DFT results

PBE run on Na2Zn2S3 in P21/c, (010) surface, 7.1 Å film finished: E_vac − E_CBM = 2.38 eV
rVV10 run on rock salt PbSe in Fm-3m, No. 225, bismuth at the lead position (Bi_{Pb}), 12.5% Bi (remark: doubtful) finished: net spin magnetic moment per cell = 0.124 μ_B, highest spin magnetic moment among all atomic sites = 0.040 μ_B
revTPSS run on GaAl3P2Sb2 in P-4m2, neutral Al-on-Ga antisite, 32-atom cell, from the pure elements (remark: doubtful: it includes the strain energy of another functional's geometry) finished: formation enthalpy = 0.01 eV
PBE run on ordered In0.5Ga0.5P0.5As0.5 in R3m, No. 160, silicon at the phosphorus position (Si_{P}), 1 in 7 finished: a = 4.139 Å, unit cell dimension c = 20.41 Å, mean dopant–neighbour distance over the 4 closest atoms = 2.516 Å, relative change in volume per atom = 0.606 %
PBE run on Ge3N4, (0001) slab, about 8 Å thick finished: a = 8.122 Å, mean nearest-neighbour distance = 1.811 Å, thickness between the outermost atoms = 6.896 Å
HSE06 run on Sn3S2Se4 in P3m1, No. 156, neutral sulfur vacancy (V_{S}) (site 1 of 2), 36-atom cell finished: calculated maximum gap around the Fermi energy = 0.967 eV, calculated HOMO-LUMO gap = 0.967 eV
r2SCAN run on AuGa(100) surface in Pnma, No. 62, 15.5 Å film finished: calculated band gap Eg = 0.00 eV; vs observed: bulk AuGa (Pnma): band gap 0 eV (a metal, no gap)
PBE run on In3Sr in P6_3/mmc, No. 194 finished: calculated band gap Eg = 0.00 eV
PBE+D3(BJ) run on NbWSe2Te2 in P-6m2, No. 187 (remark: doubtful) finished: density of electronic states g(E) within roughly 0.4 eV on either side of the Fermi level = 0.488 states/eV per atom
PBE run on TaNb5N6 in Pmm2, No. 25, neutral nitrogen vacancy (V_{N}) (site 1 of 4), 24-atom cell, from the pure elements (remark: doubtful: it includes the strain energy of another functional's geometry) finished: formation enthalpy = 4.55 eV
PBEsol run on Th3Tl5 in Cmcm, No. 63, gold at the thallium position (Au_{Tl}) (site 2 of 3), 1 in 20 finished: substitution energy E_sub = -0.71 eV
PBEsol run on AgBiMo2O8 in I-4, No. 82 finished: a = 5.262 Å, unit cell dimension c = 11.39 Å